compound  symmetry  system  theory  remark  top zone-centre optical mode [cm⁻¹]  experiment
LaRh2In2B  P4/mmm  -  PBEsol  without LO-TO splitting  455  -
Ag₃Ga  Pm3̄m, no. 221  -  HSE06  without LO-TO splitting  155  -
Cd₂MgSe₅Zn₂  Imm2, no. 44  -  PET-OMat-S (machine-learned potential)  without LO-TO splitting  305  -
BaLaNO  R3m, no. 160  -  PET-OMat-S (machine-learned potential)  without LO-TO splitting  427  -
MgHfGa6  P4/mmm  -  PBEsol  without LO-TO splitting  242  -
TiS3  Cmcm  -1.5% biaxial strain in the (010) plane  PET-MAD-S 1.6+D3(BJ) (machine-learned potential)  without LO-TO splitting  568  unstrained TiS3 (type B, P21/m): highest zone-centre phonon = 559 cm⁻¹ (Ag diatomic stretching mode, Raman scattering)
AlGe₂InSr  P3m1, no. 156  -  PBEsol  without LO-TO splitting  262  -
STe₅W₃  Cm, no. 8  -  rVV10  without LO-TO splitting  340  -
Hf₂Lu₂O₇  C2/m, no. 12  -  r2SCAN  without LO-TO splitting  880  -
PdPtNi2GeSi  P4mm  -  SG4  without LO-TO splitting  420  -
zincblende GaN  -  +1.5% shear, axes [110] and [001]  PBEsol+D3(BJ)  without LO-TO splitting  554  unstrained GaN (F-43m): highest zone-centre phonon = 552 cm⁻¹
CsLi₂RbTe₂  P4mm, no. 99  at the lattice parameters of CsKLi₂Te₂  PET-OMat-S (machine-learned potential)  without LO-TO splitting  308  -
Ba₃Cl₂N₄Sr  P1, no. 1  -  PET-OMat-S (machine-learned potential)  without LO-TO splitting  1271  -
α-BaHfO₈P₂  -  +1.5% uniaxial deformation along [001]  PBEsol  without LO-TO splitting  1169  -
Mg₃Pd₄Y  P4/mmm, no. 123  -  PBEsol  without LO-TO splitting  305  -
AlInNa₂Se₄  I4̄, no. 82  at the lattice parameters of Ag₂InAlSe₄  PET-OMAD-S+D3(BJ) (machine-learned potential)  without LO-TO splitting  391  -
Ga2O3  C2/m  -  PET-OMat-S (machine-learned potential)  without LO-TO splitting  687  Ga2O3 (beta, monoclinic, C2/m): highest zone-centre phonon = 767.3 cm⁻¹ (293 K, polarized micro-Raman)
Ga₂N₃Sc  Imm2, no. 44  -  r2SCAN  without LO-TO splitting  647  -
P₂RuW  P6₃/mmc, no. 194  -  PET-OMat-S (machine-learned potential)  without LO-TO splitting  387  -
WAs2  C2/m  +1.2% biaxial strain in the (010) plane  r2SCAN  without LO-TO splitting  277  -
Ba₂Cu₃Se₅  Cmmm, no. 65  -  MACE-MPA-0 (machine-learned potential)  without LO-TO splitting  248  -
Ga3TeSe2  Cm  -0.5% biaxial strain in the (001) plane  PET-OMAD-S+D3(BJ) (machine-learned potential)  without LO-TO splitting  300  -
AgMgPtZr  F4̄3m, no. 216  -  r2SCAN  without LO-TO splitting  253  -
Sr3Ag2Sn2P4  P-3m1  -  PBEsol  without LO-TO splitting  284  -
AlIn₃S₆  Cm, no. 8  -  HSE06+D3(BJ)  without LO-TO splitting  556  -
SrRu2GeAs  I4mm  +2% biaxial strain in the (001) plane  r2SCAN  without LO-TO splitting  264  -
MoNiRu  P6̄m2, no. 187  -  HSE06  without LO-TO splitting  288  -
Cu₆GaZn  P6̄m2, no. 187  -  PET-MAD-S 1.6 (machine-learned potential)  without LO-TO splitting  241  -
CGeSn₆  P3m1, no. 156  -  r2SCAN  without LO-TO splitting  517  -
SeV  P6₃/mmc, no. 194  -  HSE06  not the ground state; without LO-TO splitting  263  -
D022 TaAl3  I4/mmm  -  BEEF-vdW  without LO-TO splitting  352  -
KSSeY  R3m, no. 160  -  r2SCAN  without LO-TO splitting  259  -